- Zr2IrRu3 in No. 166: DFT (r2SCAN) atomic volume 16.5 Å³ per atom
- MoPO5 in No. 15, P = 8 GPa: N12 atomic volume 11.0 Å³ per atom [lab value: MoPO5 (Cc) at ambient pressure: volume 12.23 Å³/atom (300 K, diffraction)]
- Hf8Ni4As3P in No. 8: PET-OMat-S (machine-learned potential) atomic volume 17.0 Å³ per atom
- TiNiGe in P-62m, -0.8% biaxial strain in the (10-10) plane: DFT-PBEsol atomic volume 13.4 Å³ per atom
- C5H5Br3GaN in No. 14: r2SCAN+D3(BJ) atomic volume 16.3 Å³ per atom [lab value: volume 16.45 Å³/atom (123 K, diffraction)]
- Sr4In5La in No. 123: r2SCAN+rVV10 atomic volume 32.3 Å³ per atom
- Zr2MnCu in Immm, -1.5% biaxial strain in the (001) plane: SG4 atomic volume 16.0 Å³ per atom
- SbGaBr6 in No. 148: DFT-PBEsol atomic volume 28.6 Å³ per atom
- CrZr2NbN4 in I-4m2, spins alternating (001) planes: DFT-PBEsol atomic volume 10.8 Å³ per atom
- SnH3Cl in No. 36: vdW-DF atomic volume 19.9 Å³ per atom
- Al3GaS4F4 in No. 156: r2SCAN+D3(BJ) atomic volume 19.0 Å³ per atom
- Tl2Cu2STe in No. 38: SCAN atomic volume 27.1 Å³ per atom
- ScPt2Sn in Cmcm: DFT (r2SCAN) atomic volume 18.6 Å³ per atom [lab value: ScPt2Sn (Fm-3m): volume 17.28 Å³/atom (diffraction)]
- Ga2AlN3 in No. 156, +1% isotropic strain within the (0001) plane: DFT-PBEsol atomic volume 11.3 Å³ per atom
- Eu3Bi2 in No. 167: MACE-MPA-0 (machine-learned potential) (remark: doubtful: it relaxed to a cell whose proportions differ from the given one's by over 8%) atomic volume 44.3 Å³ per atom
- K2Na2PoTe in No. 129: hybrid DFT (HSE06) atomic volume 36.4 Å³ per atom
- Rb3TaTe4 in No. 217: DFT (r2SCAN) atomic volume 43.6 Å³ per atom
- A15 Zr3Au, -1% isotropic strain within the (110) plane: PET-OMat-S (machine-learned potential) atomic volume 20.9 Å³ per atom [lab value: unstrained Zr3Au (Pm-3n): volume 20.64 Å³/atom (diffraction)]
- InBi (indium monobismuthide) in No. 129, -3.6% isotropic strain within the (100) plane: MS0 atomic volume 28.7 Å³ per atom [lab value: unstrained InBi (P4/nmm): volume 29.88 Å³/atom (diffraction)]
- K2SiAsP in No. 46, -0.8% [001] uniaxial strain: MACE-MPA-0 (machine-learned potential) atomic volume 28.6 Å³ per atom
- InGaAl4Bi4P2 in No. 8: MACE-MPA-0+D3(BJ) (machine-learned potential) atomic volume 28.4 Å³ per atom
- Li2Al2SiS6 in No. 9: r2SCAN+SOC atomic volume 20.6 Å³ per atom
- Ag2SiSeTe2 in Cmc21: DFT (r2SCAN) atomic volume 28.4 Å³ per atom
- C50H56F4N4O2 in No. 2: HSE06+D3(BJ) (remark: doubtful: the cell isn't fully relaxed) atomic volume 9.1 Å³ per atom